First-principles data

* AlN(11-20) slab, d_slab = 7.8 Å: AM05 EA 2.84 eV; vs measured: AlN (wurtzite, P63mc): electron affinity 1.9 eV (298 K)
* SnCdSSe [R3m], sheet, 3 layers: rVV10 (remark: doubtful) EA 4.51 eV
* ordered In0.5Ga0.5Se [P-3m1, no. 164], 2D sheet, 1 monolayer: PBE+D3(BJ) (remark: doubtful) EA 4.40 eV
* Rb2CdCl4 [I4/mmm], (100) surface, 13.0 Å film: PBE+D3(BJ) EA 2.98 eV
* CdZnSSe(11-20) slab [P3m1, no. 156], d_slab = 4.1 Å: DFT (PBE) EA 3.61 eV
* KAlF4, (100)-oriented film, thickness ≈ 7 Å, indices referred to the ordered cell: DFT (PBE) EA 2.70 eV
* GaS, As_{S} in a sheet, biaxial strain ε∥ = +1.2%, As doping level 5.56%: DFT (PBE) EA 5.70 eV
* TiSiO4 [Cmmm], (010) surface, 15.7 Å film: vdW-DF-cx EA 6.65 eV
* Ga2AlSb3(100) slab [Imm2, no. 44], d_slab = 4.3 Å: TPSS EA 3.73 eV
* KAgSiO3 [C2/c], (001) surface, 7.5 Å film: PBE0@PBE EA 2.12 eV
* Mg2Sn2As3 [R3m], (11-20) surface, 8.1 Å film: DFT (PBE) EA 4.03 eV
* 2H-WS2 [P63/mmc], sheet, 2 layers: revTPSS EA 3.93 eV; vs measured: WS2 (R3m): electron affinity 3.62 eV (film, 1 layer, inverse photoemission with UPS)
* ordered SnSe1.25S0.75 [Cm, no. 8], 2D sheet, 2-layer-thick film: HSE06@PBE (remark: doubtful) EA 5.16 eV
* hexagonal InGaO3 [P63/mmc], (10-10) surface, 5.8 Å film: DFT (PBEsol) EA 5.04 eV
* rhombohedral Sb2Se3 [R-3m], sheet, 2 layers: PBE+D3 EA 4.98 eV; vs measured: Sb2Se3 (Pnma): electron affinity 4.15 eV
* BiSb3S3Te3, Se substituting for Te (site 1 of 3) in a sheet, 1 in 6: revPBE+D3(BJ) (remark: doubtful) EA 3.97 eV
* ordered In0.5Al0.5N(11-20) slab [P3m1, no. 156], d_slab = 8.3 Å: HSE06@PBE EA 4.02 eV
* SrHfO3 [Pnma], (100) surface, 8.7 Å film: r²SCAN+D3(BJ)-ATM EA 1.95 eV
* rock-salt AgCl(001) slab, d_slab = 11.2 Å: r2SCAN meta-GGA EA 4.20 eV; vs measured: AgCl (Fm-3m): electron affinity 3 eV
* tetragonal WO3(100) slab [P4/ncc, no. 130], d_slab = 7.9 Å: DFT (PBEsol) EA 6.92 eV; vs measured: WO3 (P21/c): electron affinity 6.4 eV
* La2IrAgSb2 [R3m], (11-20) surface, 7.1 Å film: DFT (PBEsol) EA 3.40 eV
* 1T-PtTe2(10-10) slab, d_slab = 3.5 Å: PBE+D3(BJ)-ATM EA 4.23 eV
* ordered Cd0.5Hg0.5Te(11-20) slab [P3m1, no. 156], d_slab = 4.7 Å: PW91 EA 3.30 eV
* Al4PAsSb2(010) slab [Cm, no. 8], d_slab = 4.1 Å: r2SCAN meta-GGA EA 3.61 eV
* LiSi2N3(110) slab [Cmc2_1, no. 36], d_slab = 9.1 Å: PBE+D3(BJ) EA 1.86 eV
* ScGa3C3 [P-6m2], (11-20) surface, 8.6 Å film: r²SCAN+D3(BJ) EA 3.45 eV
* ordered GeSe0.5Te0.5(010) slab [Cm, no. 8], d_slab = 10.1 Å: DFT (PBEsol) EA 4.26 eV
* Al2BAs3(11-20) slab [P3m1, no. 156], d_slab = 5.7 Å: HSE06@PBE (remark: doubtful: the step to a band edge, which was taken from another method's bands, may not hold here) EA 4.22 eV
* ordered WS1.5Se0.5 [Pm, no. 6], 2D sheet, 1 monolayer: r²SCAN+rVV10 (remark: doubtful) EA 3.96 eV
* AlBN2(010) slab [Pmc2_1, no. 26], d_slab = 15.0 Å: DFT (PBEsol) EA 3.23 eV
* BaSrNF(11-20) slab [R3m, no. 160], d_slab = 3.8 Å: DFT (PBE) EA 1.25 eV
* PtS2 [P-3m1], sheet, 5 layers: PBE+D3(BJ) EA 4.97 eV